Computed values

Crystal, Symmetry, Functional, Remark, Calculated band gap [eV], lab value
TlCeAgS₃, "Cmcm, no. 63", DFT-HSE06, -, 1.36, -
LiAgPbI₄, "Imma, no. 74", r²SCAN+rVV10, -, 2.67, -
C₂₀H₁₈CdN₂O₁₀, "P1̄, no. 2", DFT-HSE06, -, 3.08, -
Cs2LiNiF6, C2/m, DFT-HSE06, -, 3.02, -
TbCdCr₂O₈, "I4̄m2, no. 119", DFT-HSE06, 4f levels left out, 1.44, -
Sr8PdN4, R-3m, DFT-HSE06, -, 0.00, -
AgBePO₄, "I4̄, no. 82", DFT-HSE06, -, 4.55, -
Bi₂ZnTiO₆, "P4mm, no. 99", DFT-HSE06, -, 2.57, -
Co₂PdSe₄, "Fd3̄m, no. 227", DFT-HSE06, -, 0.00, -
La₂NiPN, "P2₁/m, no. 11", DFT-HSE06, -, 0.00, -
CeAg₂CuCl₈, "P1̄, no. 2", DFT-HSE06, -, 1.59, -
C₈H₁₀Br₂MnN₄O₂, "C2/c, no. 15", r²SCAN+rVV10, -, 1.45, -
Ba₃In₂PuO₉, "P3̄m1, no. 164", r²SCAN+U, -, 1.24, -
CsZn₄P₃, "P4/mmm, no. 123", DFT-HSE06, -, 0.89, -
ussingite (Na₂AlSi₃O₈(OH)), -, DFT-HSE06, -, 6.52, -
Tl5NpSe4, C2/m, DFT-HSE06, -, 0.50, -
PbInClF₂, "P2₁/m, no. 11", r²SCAN+rVV10, -, 2.63, -
Rb₂BaCaBr₆, "P2₁/c, no. 14", r²SCAN+rVV10, -, 5.25, -
Tl₂MnGeSe₄, "I4̄2m, no. 121", DFT-HSE06, -, 0.99, -
Ba2YInSe5, Cmc21, DFT-HSE06, -, 2.04, "band gap 2.31 eV (powder, diffuse reflectance)"
YNbON₂, "Pmc2₁, no. 26", DFT-HSE06, -, 2.19, -
Y₃GaO₆, "Cmc2₁, no. 36", DFT-HSE06, -, 5.45, "band gap 5.49 eV (powder, UV-visible absorption)"
C11H18Cl2N4OZn, P-1, DFT-HSE06, -, 5.56, -
AgAlP₂Se₆, "C2, no. 5", DFT-HSE06, -, 1.99, AgAlP2Se6 (monoclinic): band gap 2.42 eV